* LuMn3B4O12 (R32): PBE+U lattice constant a 9.616 Å, lattice constant c 7.723 Å
* β-tin (I4₁/amd), (001)-plane biaxial strain: -1.5%: GFN1-xTB (tight binding) energy relative to the unstrained cell 8.559 meV/atom, mean in-plane stress, positive in tension -4.402 GPa
* calcite-type aluminum orthoborate: PBEsol shear modulus (Hill average) 143.2 GPa, Young's modulus (Hill average) 352.1 GPa, elastic constant C11 506.8 GPa, elastic constant C12 145.4 GPa, elastic constant C13 93.71 GPa
* NaLiTa₂O₄ (P-3m1), (0001)-plane biaxial strain: +1.6%: PBEsol calculated band gap 1.21 eV
* Sc2AlGaN4 (P-1), P-1 order with 80% unlike pairs: PBE0 calculated band gap 2.94 eV
* gallium phosphide: LDA static dielectric constant 12.5 [measured: static permittivity = 11.1 (zincblende, 300 K)]
* NiCuSbAs (P3m1): PBE density of states within about 0.2 eV of the Fermi level 0.411 states/eV per atom, mean Fermi velocity 6.538 10⁵ m/s
* CrPtS₄ (P2/m): LDA density of states within about 0.2 eV of the Fermi level 0.475 states/eV per atom, spin polarisation near the Fermi level 48.90 %, largest spin moment on one atom 2.445 μB
* LuNiAu12 (Fm-3c): PBE formation energy -0.02 eV per atom
* perovskite barium stannate, (111)-plane biaxial strain: +2%: PET-OMAD-S (machine-learned potential) energy relative to the unstrained cell 10.09 meV/atom, mean in-plane stress, positive in tension 5.610 GPa
* CsCl-type nickel monoaluminide: PBEsol elastic constant C44 129.4 GPa, Poisson's ratio (Hill average) 0.305, longitudinal speed of sound in a polycrystal 6.781 km/s, transverse speed of sound in a polycrystal 3.592 km/s, elastic Debye temperature 526.4 K [measured: C44 = 112.1 GPa (single crystal), Poisson's ratio = 0.318 (ultrasonic pulse-echo)]
* β-silicon nitride, P63 before optimization: PBE0@PBE calculated smallest direct gap 6.674 eV [measured: Si3N4 (Fd-3m): band gap = 4.85 eV (powder, soft X-ray emission and absorption)]
* Co₃Ni₂Si₁₀ (C2/m), +2.25% [010]/[001] shear strain: GFN1-xTB (tight binding) energy relative to the unstrained cell 0.662 meV/atom, shear stress 0.659 GPa
* InScB₂S₆ (R-3): revTPSS volume 19.4 Å³ per atom
* W2Se3Te (Pmn21): PET-OMat-S (machine-learned potential) (remark: doubtful: it includes the strain energy of another functional's geometry) formation energy -0.39 eV per atom
* Li₂H₂SeO₅ (P2₁), uniaxially strained by -2.4% along [001]: PBEsol volume 11.1 Å³ per atom [measured: unstrained Li2H2SeO5 (P21): volume = 11.30 Å³/atom (293 K, diffraction)]